DFT results

WC run on CoRhNiAl3 (space group P3m1), same cell size and shape as IrRhNiAl3 finished: net spin moment = 0.1 μ_B/atom
DFT-r2SCAN run on RuTaO4 (space group Cmmm), 5 GPa finished: net spin moment = 0.2 μ_B/atom
DFT-PBE run on FeCoNi (space group I4mm), (100) biaxial strain, ε∥ = +2%, ε⊥ = 0 finished: net spin moment = 1.7 μ_B/atom [experimental value: unstrained Fe0.3333Co0.3333Ni0.3333 (alloy, Fm-3m): saturation moment per atom 1.7 μB (5 K, SQUID magnetometry)]
DFT-PBE run on YFe2C2 (space group Fddd) finished: net spin moment = 0.0 μ_B/atom
DFT-r2SCAN run on LiLa2RuO6 (space group P21/c) (remark: not the ground state) finished: net spin moment = 0.3 μ_B/atom
DFT (LDA) run on alpha-MnS (space group Fm-3m), on the lattice of MnSe (remark: doubtful) finished: net spin moment = 2.2 μ_B/atom
DFT-PBE run on MgMnZnN3 (space group Cc), -1.2% (100) biaxial strain finished: net spin moment = 0.3 μ_B/atom
DFT-PBEsol run on Sc2TiBiO6 (space group R3), +0.8% biaxial strain in the (11-20) plane finished: net spin moment = 0.1 μ_B/atom
DFT-PBE run on SrCu2B2O6 (space group I4/mcm), +3% (100) biaxial strain (remark: not the ground state; doubtful) finished: net spin moment = 0.0 μ_B/atom
DFT (LDA) run on VS2, sheet (remark: doubtful: the smearing may have much effect on the result) finished: net spin moment = 0.0 μ_B/atom
DFT-r2SCAN run on Ba5Fe2RuO10 (space group I4/mmm) finished: net spin moment = 0.1 μ_B/atom
DFT (LDA) run on MnVO4 (space group P2_1/c) finished: net spin moment = 0.6 μ_B/atom
RPBE run on MgMn2SbBi (space group P3m1) finished: net spin moment = 0.0 μ_B/atom
SCAN run on FeCoPtNi (space group Pmmm), +4.5% shear strain between [010] and [100] finished: net spin moment = 1.5 μ_B/atom [experimental value: unstrained FeCoPtNi (alloy, Fm-3m): saturation moment per atom 1.452 μB (50 K, isothermal magnetization)]
DFT-PBEsol run on melilite-type Ba2CoSi2O7 finished: net spin moment = 0.2 μ_B/atom
rev-vdW-DF2 run on VWS3Se (space group P3m1) finished: net spin moment = 0.1 μ_B/atom
DFT-PBEsol run on LaPrCF (space group R3m) finished: net spin moment = 0.5 μ_B/atom
DFT-PBEsol run on CoRu (space group P2/m) finished: net spin moment = 0.2 μ_B/atom
DFT-r2SCAN run on La3CeO4 (space group Amm2), at 15 GPa finished: net spin moment = 0.4 μ_B/atom
DFT-PBE run on MnFePtNi (space group Pmm2), -0.5% (001) biaxial strain finished: net spin moment = 0.0 μ_B/atom
DFT (LDA) run on CoPtNi (space group Imm2), +1% (001) biaxial strain finished: net spin moment = 0.9 μ_B/atom
SCAN run on Mn2Fe3 (space group Fmmm), -3.6% (001) biaxial strain finished: net spin moment = 1.6 μ_B/atom
DFT-PBE run on CsFe2Pb9 (space group P6/mmm) finished: net spin moment = 0.0 μ_B/atom
DFT-PBE run on NaCrN2 (space group I-42d), -0.8% (001) biaxial strain finished: net spin moment = 0.2 μ_B/atom
DFT-PBEsol run on MnFeNi2 (space group I-4m2), (001) biaxial strain, ε∥ = +3.6%, ε⊥ = 0 (remark: not the ground state) finished: net spin moment = 1.9 μ_B/atom
DFT-PBEsol run on Fe7Pt4Ni3 (space group Pm) finished: net spin moment = 1.6 μ_B/atom
DFT-PBE run on MnIn2O4 (space group Fd-3m), +1.5% biaxial strain in the (001) plane finished: net spin moment = 0.0 μ_B/atom
DFT-r2SCAN run on Mn3Sn3SiO8 (space group Cmc2_1) finished: net spin moment = 0.3 μ_B/atom
DFT-PBE run on BaCo2AsPO8 (space group R3), -3% biaxial strain in the (0001) plane finished: net spin moment = 0.5 μ_B/atom
DFT-PBE run on Ba2MnSnO6 (space group P-3m1), +0.5% [0001] uniaxial strain finished: net spin moment = 0.3 μ_B/atom
DFT-PBE run on CrTaC2 (space group P4/mmm) finished: net spin moment = 0.6 μ_B/atom
DFT-PBE run on GdPtHgZn (space group F-43m) finished: net spin moment = 1.8 μ_B/atom